{"compound": "Hf3MoCo2Ge3", "space_group": "Amm2", "method": "SevenNet-0 (machine-learned potential)", "volume [Å³/atom]": 16.0}
{"compound": "CaCuFeGe2", "space_group": "I-4m2", "system": "+1.2% biaxial strain in the (001) plane", "method": "SevenNet-l3i5 (machine-learned potential)", "remark": "not the ground state", "volume [Å³/atom]": 17.6}
{"compound": "Au3InSnBi", "space_group": "#146", "method": "PET-OMAD-S (machine-learned potential)", "volume [Å³/atom]": 22.5}
{"compound": "Sr2CaAl7", "space_group": "#115", "method": "OFR2", "volume [Å³/atom]": 24.2}
{"compound": "Mg5VO6", "space_group": "#12", "method": "PET-OMat-S (machine-learned potential)", "volume [Å³/atom]": 9.8}
{"compound": "Co3Ag2Cu", "space_group": "#12", "method": "GGA-PBEsol", "volume [Å³/atom]": 12.8}
{"compound": "Cd5Cu", "space_group": "#123", "method": "TM", "volume [Å³/atom]": 18.9}
{"compound": "SnPb4Se5", "space_group": "#166", "system": "ε_[1-100] = +2.4%, uniaxial", "method": "PET-MAD-S 1.6 (machine-learned potential)", "volume [Å³/atom]": 29.4}
{"compound": "Y2Si2O7", "space_group": "#227", "method": "BLYP", "volume [Å³/atom]": 10.6, "expt.": "Y2Si2O7 (C2/m): volume = 12.91 Å³/atom (100 K, diffraction)"}
{"compound": "S", "space_group": "I4/mmm", "method": "BEEF-vdW", "volume [Å³/atom]": 25.4, "expt.": "S (Fddd): volume = 25.52 Å³/atom (diffraction)"}
{"compound": "HfTa2W8", "space_group": "#12", "system": "ε_[001] = +0.75%, uniaxial", "method": "r²SCAN", "volume [Å³/atom]": 16.6}
{"compound": "MgAsF5", "space_group": "#71", "method": "HSE", "volume [Å³/atom]": 13.6}
{"compound": "Sn2Ge2Si3", "space_group": "#160", "system": "+1.6% (0001) biaxial strain", "method": "BEEF-vdW", "volume [Å³/atom]": 26.5}
{"compound": "TaS2", "space_group": "#42", "system": "optimized from a Cmm2 structure", "method": "LDA+SOC", "volume [Å³/atom]": 18.5, "expt.": "TaS2 (P63/mmc): volume = 19.18 Å³/atom (diffraction)"}
{"compound": "Ti8SnGeN4O2", "space_group": "Imm2", "system": "-2.4% biaxial strain in the (001) plane", "method": "PET-MAD-S 1.6 (machine-learned potential)", "volume [Å³/atom]": 11.3}
{"compound": "IrPtNi3Al5", "space_group": "#99", "method": "SevenNet-l3i5 (machine-learned potential)", "volume [Å³/atom]": 13.0}
{"compound": "Li2ZnSiS2Te2", "space_group": "C2", "method": "GGA-PBEsol", "volume [Å³/atom]": 22.9}
{"compound": "NiO", "space_group": "P3m1", "method": "r²SCAN", "volume [Å³/atom]": 11.0, "expt.": "NiO (Fm-3m): volume = 9.08 Å³/atom (diffraction)"}
{"compound": "Ti2VPtN", "space_group": "#123", "method": "rVV10", "volume [Å³/atom]": 13.4}
{"compound": "LuNi4Ga2Al", "space_group": "#166", "system": "+0.5% (10-10) biaxial strain", "method": "MACE-MPA-0 (machine-learned potential)", "volume [Å³/atom]": 14.0}
{"compound": "La2CoSiGe", "space_group": "#8", "system": "ε_[100] = -2.4%, uniaxial", "method": "r²SCAN", "volume [Å³/atom]": 22.6}
{"compound": "Hf4C3", "space_group": "#166", "method": "r²SCAN", "volume [Å³/atom]": 14.2}
{"compound": "Fe2P-type Pt2Ge", "method": "r²SCAN", "volume [Å³/atom]": 15.5}
{"compound": "Y2AlSi", "space_group": "#38", "method": "MS1", "volume [Å³/atom]": 23.6}